Calculated properties

* AgAs2 (space group I4/mmm, #139): PBEsol (remark: doubtful: it includes the strain energy of another functional's geometry) energy relative to the Pnnm structure 57.79 meV/atom
* GeCrTe3, two-dimensional (2D) nanosheet, under an in-plane biaxial strain of +1%: r2SCAN ionization energy 5.33 eV
* NiPt3Pd2Au2 (space group Fmm2, #42), +1.5% (010) biaxial strain: PBE volume 15.9 Å³/atom
* LaYAl2O6 (space group P4/mmm, #123): r2SCAN lowest optical phonon at the zone centre (negative if imaginary) -149.5 cm⁻¹
* CSi3 (space group P3m1, #156), sheared by +3.6% between the [0001] and [1-100] axes: GFN1-xTB (tight binding) density of states within about 0.2 eV of the Fermi level 0.049 states/eV per atom, energy relative to the unstrained cell 3.392 meV/atom, shear stress 1.836 GPa
* fcc Ti: RPBE density of states within about 0.2 eV of the Fermi level 1.761 states/eV per atom, mean Fermi velocity 3.256 10⁵ m/s, shear modulus (Hill average) 37.18 GPa, Young's modulus (Hill average) 99.63 GPa, elastic constant C11 128.5 GPa, elastic constant C12 91.16 GPa; vs experimental value: Ti (P63/mmc): shear modulus 43.8 GPa (293 K, isotropic aggregate), Young's modulus 110 GPa (annealed)
* VFe5Co4 (space group P4/mmm, #123): PBEsol (remark: doubtful) formation energy -0.04 eV/atom
* ZrTi2SSe5 (space group P3m1): PBE+D3(BJ) density of states within about 0.2 eV of the Fermi level 0.236 states/eV per atom
* antiperovskite Mn3GaC (space group Pm-3m), spins alternating (111) planes: PBEsol volume 10.8 Å³/atom; vs experimental value: Mn3GaC (Pm-3m): volume 11.83 Å³/atom (diffraction)
* Na4RuIrO6 (space group C2, #5), at p = 4 GPa: vdW-DF-cx theoretical band gap 0.16 eV
* YTaO4 (space group P-4m2, #115): HSE06+D3(BJ)-ATM theoretical band gap 3.98 eV; vs experimental value: YTaO4 (phase not stated): optical gap 5.1 eV (absorbance spectrum)
* TiSn2SSe5 (space group P3m1, #156): r2SCAN+D3(BJ) (remark: doubtful: the gap is so narrow that the bands may be inverted) mean electron effective mass 0.72 m_e